MACE-MPA-0 (machine-learned potential) run on Ta2NbN3 in R32 finished: elastic constant C44 = 124.8 GPa, Poisson's ratio (Voigt–Reuss–Hill average) = 0.315, polycrystalline longitudinal sound velocity = 7.108 km s⁻¹, shear sound speed (polycrystalline) = 3.696 km s⁻¹, Debye temperature (elastic) = 555.2 K
PET-OMAD-S (machine-learned potential) run on chalcopyrite lithium gallium ditelluride in I-42d finished: elastic constant C44 = 16.68 GPa, Poisson's ratio (Voigt–Reuss–Hill average) = 0.318, polycrystalline longitudinal sound velocity = 3.031 km s⁻¹, shear sound speed (polycrystalline) = 1.565 km s⁻¹, Debye temperature (elastic) = 169.2 K
PET-OMat-S (machine-learned potential) run on Nb3CN in R3m finished: elastic constant C44 = 84.11 GPa, Poisson's ratio (Voigt–Reuss–Hill average) = 0.325, polycrystalline longitudinal sound velocity = 6.845 km s⁻¹, shear sound speed (polycrystalline) = 3.486 km s⁻¹, Debye temperature (elastic) = 494.6 K
SevenNet-0 (machine-learned potential) run on AgCuTi2 in P3m1 finished: elastic constant C44 = 29.66 GPa, Poisson's ratio (Voigt–Reuss–Hill average) = 0.426, polycrystalline longitudinal sound velocity = 4.406 km s⁻¹, shear sound speed (polycrystalline) = 1.585 km s⁻¹, Debye temperature (elastic) = 211.2 K
PET-OMAD-S (machine-learned potential) run on chalcopyrite copper gallium ditelluride finished: elastic constant C44 = 30.81 GPa, highest Γ-point phonon frequency of the simulation cell = 201.5 cm-1, Poisson's ratio (Voigt–Reuss–Hill average) = 0.315, polycrystalline longitudinal sound velocity = 3.724 km s⁻¹, shear sound speed (polycrystalline) = 1.935 km s⁻¹, Debye temperature (elastic) = 215.1 K; vs measured: longitudinal speed of sound = 3.817 km/s, transverse speed of sound = 2.12 km/s (by ultrasonic pulses), Debye temperature = 226.2 K (low-temperature limit, T to 0 K)
PET-OMAD-S (machine-learned potential) run on zircon-type ScPO4 in I41/amd finished: elastic constant C44 = 96.16 GPa, highest Γ-point phonon frequency of the simulation cell = 1052 cm-1, Poisson's ratio (Voigt–Reuss–Hill average) = 0.275, polycrystalline longitudinal sound velocity = 8.528 km s⁻¹, shear sound speed (polycrystalline) = 4.753 km s⁻¹, Debye temperature (elastic) = 720.4 K
PET-OMat-S (machine-learned potential) run on NiAs-type nickel monotelluride in P6_3/mmc finished: elastic constant C44 = 31.93 GPa, Poisson's ratio (Voigt–Reuss–Hill average) = 0.339, polycrystalline longitudinal sound velocity = 4.047 km s⁻¹, shear sound speed (polycrystalline) = 1.997 km s⁻¹, Debye temperature (elastic) = 252.8 K
PBEsol run on GaAl2NP2 in P3m1 finished: elastic constant C44 = 44.07 GPa, Poisson's ratio (Voigt–Reuss–Hill average) = 0.285, empirical Vickers hardness estimate = 7.827 GPa, polycrystalline longitudinal sound velocity = 7.252 km s⁻¹, shear sound speed (polycrystalline) = 3.978 km s⁻¹, Debye temperature (elastic) = 514.8 K
PET-OMAD-S (machine-learned potential) run on MgPbSnSe3 in P3m1 finished: elastic constant C44 = 38.27 GPa, Poisson's ratio (Voigt–Reuss–Hill average) = 0.294, polycrystalline longitudinal sound velocity = 3.649 km s⁻¹, shear sound speed (polycrystalline) = 1.972 km s⁻¹, Debye temperature (elastic) = 223.9 K
PBEsol run on In2BP2As in I-4m2 finished: elastic constant C44 = 37.98 GPa, Poisson's ratio (Voigt–Reuss–Hill average) = 0.321, empirical Vickers hardness estimate = 4.916 GPa, polycrystalline longitudinal sound velocity = 4.963 km s⁻¹, shear sound speed (polycrystalline) = 2.547 km s⁻¹, Debye temperature (elastic) = 308.8 K
PET-OMat-S (machine-learned potential) run on HfRuPdSi2 in I-4m2 finished: elastic constant C44 = 73.88 GPa, Poisson's ratio (Voigt–Reuss–Hill average) = 0.299, polycrystalline longitudinal sound velocity = 5.565 km s⁻¹, shear sound speed (polycrystalline) = 2.978 km s⁻¹, Debye temperature (elastic) = 396.6 K
SevenNet-0 (machine-learned potential) run on TaAgCuAl in P4mm (remark: doubtful: it relaxed to a cell whose proportions differ from the given one's by over 8%) finished: elastic constant C44 = 83.13 GPa, Poisson's ratio (Voigt–Reuss–Hill average) = 0.387, polycrystalline longitudinal sound velocity = 4.457 km s⁻¹, shear sound speed (polycrystalline) = 1.911 km s⁻¹, Debye temperature (elastic) = 261.2 K
PET-OMAD-S (machine-learned potential) run on ilmenite-type magnesium metagermanate in R-3, at 12 gigapascals finished: elastic constant C44 = 107.1 GPa, Poisson's ratio (Voigt–Reuss–Hill average) = 0.288, polycrystalline longitudinal sound velocity = 8.501 km s⁻¹, shear sound speed (polycrystalline) = 4.638 km s⁻¹, Debye temperature (elastic) = 734.7 K; vs measured: MgGeO3 (ilmenite structure, R-3) at ambient pressure: longitudinal speed of sound = 7.97 km/s (polycrystal), transverse speed of sound = 4.21 km/s (polycrystal)
PBEsol run on B2 LaIn finished: elastic constant C44 = 41.00 GPa, Poisson's ratio (Voigt–Reuss–Hill average) = 0.321
PBEsol run on TiVSi2 in P4/mmm finished: elastic constant C44 = 2.51 GPa, free-carrier plasma energy averaged over all directions = 3.515 eV, ωp (basal plane) = 3.385 eV, intraband plasma energy for polarisation parallel to the c axis = 3.762 eV, direction-averaged ρλ = 12.24 10⁻¹⁶ Ω m², basal-plane ρλ = 12.91 10⁻¹⁶ Ω m²
PET-OMAD-S (machine-learned potential) run on In3NAs2 in I-4m2 finished: elastic constant C44 = 35.11 GPa, Poisson's ratio (Voigt–Reuss–Hill average) = 0.323, empirical Vickers hardness estimate = 4.321 GPa, polycrystalline longitudinal sound velocity = 4.262 km s⁻¹, shear sound speed (polycrystalline) = 2.178 km s⁻¹, Debye temperature (elastic) = 254.3 K
PET-OMAD-S (machine-learned potential) run on tungsten monophosphide in I4_1md finished: elastic constant C44 = 93.38 GPa, Poisson's ratio (Voigt–Reuss–Hill average) = 0.325, polycrystalline longitudinal sound velocity = 5.498 km s⁻¹, shear sound speed (polycrystalline) = 2.799 km s⁻¹, Debye temperature (elastic) = 384.8 K; vs measured: WP (Pnma): Debye temperature = 472 K (single crystal, calorimetric, low-temperature specific heat)
PBEsol run on alpha-trimagnesium diantimonide finished: elastic constant C44 = 15.84 GPa, Poisson's ratio (Voigt–Reuss–Hill average) = 0.322, polycrystalline longitudinal sound velocity = 4.145 km s⁻¹, shear sound speed (polycrystalline) = 2.123 km s⁻¹, Debye temperature (elastic) = 239.5 K; vs measured: longitudinal speed of sound = 3.79 km/s, transverse speed of sound = 1.98 km/s, Debye temperature = 241 K (single crystal, calorimetric, T^3 term of low-temperature heat capacity)
MACE-MPA-0 (machine-learned potential) run on TiMoN2 in P-6m2 finished: elastic constant C44 = 86.11 GPa, Poisson's ratio (Voigt–Reuss–Hill average) = 0.321, polycrystalline longitudinal sound velocity = 8.578 km s⁻¹, shear sound speed (polycrystalline) = 4.401 km s⁻¹, Debye temperature (elastic) = 685.2 K
PET-OMAD-S (machine-learned potential) run on rhombohedral cadmium metatitanate finished: elastic constant C44 = 36.18 GPa, Poisson's ratio (Voigt–Reuss–Hill average) = 0.362, polycrystalline longitudinal sound velocity = 6.223 km s⁻¹, shear sound speed (polycrystalline) = 2.890 km s⁻¹, Debye temperature (elastic) = 426.5 K; vs measured: longitudinal speed of sound = 6.49 km/s (ilmenite structure, polycrystal), transverse speed of sound = 3.23 km/s (ilmenite structure, polycrystal)
PBEsol run on elemental chromium in Im-3m, at 4 gigapascals finished: elastic constant C44 = 106.2 GPa, Poisson's ratio (Voigt–Reuss–Hill average) = 0.306, polycrystalline longitudinal sound velocity = 7.820 km s⁻¹, shear sound speed (polycrystalline) = 4.137 km s⁻¹, Debye temperature (elastic) = 619.7 K; vs measured: Cr (Im-3m) at ambient pressure: C44 = 100.8 GPa (single crystal, 300 K), Poisson's ratio = 0.21 (polycrystal, 295 K), longitudinal speed of sound = 6608 m/s (293 K), transverse speed of sound = 4.03 km/s (isotropic), Debye temperature = 630 K (compiled low-temperature limit)
PET-OMAD-S (machine-learned potential) run on rhombohedral yttrium oxide fluoride in R-3m finished: elastic constant C44 = 73.37 GPa, Poisson's ratio (Voigt–Reuss–Hill average) = 0.304, polycrystalline longitudinal sound velocity = 6.421 km s⁻¹, shear sound speed (polycrystalline) = 3.407 km s⁻¹, Debye temperature (elastic) = 483.6 K
PET-OMAD-S (machine-learned potential) run on calcium disilicide in I4_1/amd finished: elastic constant C44 = 39.37 GPa, Poisson's ratio (Voigt–Reuss–Hill average) = 0.241, polycrystalline longitudinal sound velocity = 6.612 km s⁻¹, shear sound speed (polycrystalline) = 3.861 km s⁻¹, Debye temperature (elastic) = 470.1 K
PBE run on Al2PN in P-4m2 finished: elastic constant C44 = 86.92 GPa, Poisson's ratio (Voigt–Reuss–Hill average) = 0.279, empirical Vickers hardness estimate = 9.274 GPa, polycrystalline longitudinal sound velocity = 8.571 km s⁻¹, shear sound speed (polycrystalline) = 4.744 km s⁻¹, Debye temperature (elastic) = 637.3 K
PET-OMAD-S (machine-learned potential) run on scheelite-type lead molybdenum oxide finished: elastic constant C44 = 24.07 GPa, highest Γ-point phonon frequency of the simulation cell = 849.1 cm-1, Poisson's ratio (Voigt–Reuss–Hill average) = 0.342, polycrystalline longitudinal sound velocity = 3.867 km s⁻¹, shear sound speed (polycrystalline) = 1.895 km s⁻¹, Debye temperature (elastic) = 258.6 K; vs measured: C44 = 26.4 GPa (single crystal, 293 K), Poisson's ratio = 0.348 (298 K, Hill average from single-crystal elastic constants, ultrasonic pulse), longitudinal speed of sound = 3.75 km/s, transverse speed of sound = 1.899 km/s (298 K, Hill average from single-crystal elastic constants, ultrasonic pulse), Debye temperature = 190 K (scheelite, from elastic constants)
PET-OMAD-S (machine-learned potential) run on TaHfC2 in R-3m finished: elastic constant C44 = 211.1 GPa, Poisson's ratio (Voigt–Reuss–Hill average) = 0.238, polycrystalline longitudinal sound velocity = 5.985 km s⁻¹, shear sound speed (polycrystalline) = 3.511 km s⁻¹, Debye temperature (elastic) = 513.3 K
Stillinger-Weber (force field) run on CdZnSSe in P3m1 finished: elastic constant C44 = 33.80 GPa, Poisson's ratio (Voigt–Reuss–Hill average) = 0.282, polycrystalline longitudinal sound velocity = 4.771 km s⁻¹, shear sound speed (polycrystalline) = 2.628 km s⁻¹, Debye temperature (elastic) = 304.0 K
PET-OMat-S (machine-learned potential) run on TiWN in I4_1md finished: elastic constant C44 = 67.64 GPa, Poisson's ratio (Voigt–Reuss–Hill average) = 0.342, polycrystalline longitudinal sound velocity = 5.536 km s⁻¹, shear sound speed (polycrystalline) = 2.712 km s⁻¹, Debye temperature (elastic) = 392.7 K
PET-OMAD-S (machine-learned potential) run on KRh2P2 in I4/mmm finished: elastic constant C44 = 23.78 GPa, Poisson's ratio (Voigt–Reuss–Hill average) = 0.226, polycrystalline longitudinal sound velocity = 4.452 km s⁻¹, shear sound speed (polycrystalline) = 2.650 km s⁻¹, Debye temperature (elastic) = 325.0 K
PBEsol run on NiCuAl in I4mm finished: elastic constant C44 = 119.0 GPa, free-carrier plasma energy averaged over all directions = 6.861 eV, ωp (basal plane) = 6.861 eV, intraband plasma energy for polarisation parallel to the c axis = 6.859 eV, direction-averaged ρλ = 7.393 10⁻¹⁶ Ω m², basal-plane ρλ = 7.180 10⁻¹⁶ Ω m²
PBEsol run on Heusler HfNi2Al finished: elastic constant C44 = 56.74 GPa, Poisson's ratio (Voigt–Reuss–Hill average) = 0.363, polycrystalline longitudinal sound velocity = 4.986 km s⁻¹, shear sound speed (polycrystalline) = 2.314 km s⁻¹, Debye temperature (elastic) = 324.9 K; vs measured: Debye temperature = 287 K (calorimetric, low-temperature specific heat)
PET-OMAD-S (machine-learned potential) run on CaCu2Si2 in I4/mmm finished: elastic constant C44 = 71.28 GPa, Poisson's ratio (Voigt–Reuss–Hill average) = 0.239, polycrystalline longitudinal sound velocity = 6.120 km s⁻¹, shear sound speed (polycrystalline) = 3.582 km s⁻¹, Debye temperature (elastic) = 472.2 K